Calculated properties

Crystal; Space group; System; Method; Volume [Å³ per atom]; experiment
CoFeMoO6; P42nm; -; r2SCAN+rVV10; 10; -
BCa2Ni2; C2/c; -; r²SCAN; 17; -
B2Li; P6/mmm; -; r²SCAN; 9; -
Ag2Se2Zn; P-4m2; -; r2SCAN+rVV10; 22; -
Nb3IrB3; Cmcm; -; PBE; 12; -
RbBaCuC4; R3m; -; HSE06; 26; -
hexagonal antiperovskite Ba3NSb; -; -; r²SCAN; 33; -
B2NbSiZr4; I4/mcm; -; r²SCAN; 17; -
Cl2NNb; P21/m; -; r2SCAN+rVV10; 24; -
LiMn2O6P; P-1; -; r2SCAN+U; 10; -
Cr2O6Os; P42/mnm; -; r2SCAN+U; 10; -
Rb3NaTe; Pm-3m; -; PBE; 71; -
Na4NpO5; I4/m; -; r²SCAN; 13; volume 13.10 Å³/atom (298 K, diffraction)
NbS2Sc; P63/mmc; ISPIN = 1; r²SCAN; 17; -
Mo2NiO7; R-3; -; r2SCAN+U; 18; -
PbF2; P42/mnm; -; PBE; 21; PbF2 (Fm-3m): volume 18.02 Å³/atom (diffraction)
EuAu4Cd2; I4/mmm; -; r²SCAN; 21; -
SbCH2Cl3; P21/m; -; r2SCAN+D4; 20; -
manganese ditelluride; P-3m1; -; HSE06; 27; MnTe2 (Pa-3): volume 27.89 Å³/atom (diffraction)
AgFe2F7; Cmc21; -; r2SCAN+U; 14; -
C4Sc2TaV; P63/mmc; -; r²SCAN; 11; -
CoFeMnO6Os; R3; -; r2SCAN+U; 11; -
VO(OH); Pc; -; r2SCANh; 8; -
CIN2Y; P21/m; -; r2SCAN+rVV10; 19; -
PtBe2; Cmcm; -; r²SCAN; 11; -
Br6CrCu4Te; I-4m2; -; r2SCAN+U; 29; -
CaMnO6Si2; C2/c; -; r2SCAN+U+rVV10; 11; volume 11.65 Å³/atom (diffraction)
Fe3K2LiSe4; Cm; -; r²SCAN; 22; -
PSbU; P4/nmm; -; r2SCAN+rVV10; 23; -
FeOCl-type titanium nitride bromide; -; -; rev-vdW-DF2; 18; volume 18.26 Å³/atom (diffraction)
Cs2Sn2Se2S3; C2/c; -; r2SCAN+rVV10; 31; -
LiRh2Ge2; P4/mbm; -; r²SCAN; 15; -